First-principles data

Crystal  Space group  System  Method  Remark  Result  observed
CuSe  Cmcm  +0.8% biaxial strain in the (001) plane  PBEsol  -  density of electronic states g(E) within roughly 0.4 eV on either side of the Fermi level 0.373 states/eV per atom; strain energy 1.148 meV/atom  -
Cu2S  Pn-3m  -  r2SCAN  -  atomic volume 20 Å3/atom  Cu2S (P43212): volume 15.02 Å³/atom (diffraction)
In2PI  P3m1  +1.6% equibiaxial strain in (0001), other strain components zero  LDA  -  density of electronic states g(E) within roughly 0.4 eV on either side of the Fermi level 0.220 states/eV per atom  -
PbHfO3 (lead hafnium oxide)  Amm2  ε_biax = +1.2% in the (100) plane  r2SCAN  -  electron effective mass m* 0.35 mₑ  -
wurtzite BeTe  -  -  GFN1-xTB (tight binding)  -  G_Hill 59.05 GPa; Young's modulus E in the Hill approximation 144.8 GPa; C11 172.7 GPa; C12 53.46 GPa; C13 35.14 GPa; C33 201.4 GPa  -
Ag2Al2SeS3  C2  -  PBEsol  -  electron effective mass m* 0.19 mₑ  -
ordered Sn0.5Si0.5S2  P-4m2  -  SevenNet-l3i5+D3(BJ) (machine-learned potential)  -  atomic volume 23 Å3/atom  -
2H-BaMnO3  P6_3/mmc  NM calculation  LAK  doubtful: it includes the strain energy of another functional's geometry  E − EFM (FM-initialized reference) 1964 meV per Mn atom  -
Sr2RuNbO6 (strontium ruthenium niobium oxide)  I4/m  +2.25% equibiaxial strain in (001), other strain components zero  MACE-MPA-0 (machine-learned potential)  -  strain energy 12.87 meV/atom; average of the two in-plane principal stresses (tension taken as positive) 6.676 GPa  -
WC-type MoP  -  +1.6% uniaxial deformation along [0001], cell otherwise fixed  PBEsol  -  density of electronic states g(E) within roughly 0.2 eV on either side of the Fermi level 0.383 states/eV per atom; average electron speed at the Fermi level 6.321 10⁵ m/s; strain energy 5.529 meV/atom; σ_uniaxial (tensile > 0) 7.969 GPa  -
NaLaTi2O6 (sodium lanthanum titanium oxide)  P4/mmm  keeping the NaLaZr2O6 lattice  r2SCAN  -  average nearest-neighbor distance 2.214 Å; ⟨d⟩ from the Ti site to its 6 NNs 2.067 Å  -
Co5Pd3Pb2Ge2 (cobalt palladium lead germanide)  Pmm2  P = 4.5 GPa  PBE  -  net magnetization 0.2 μB/atom  -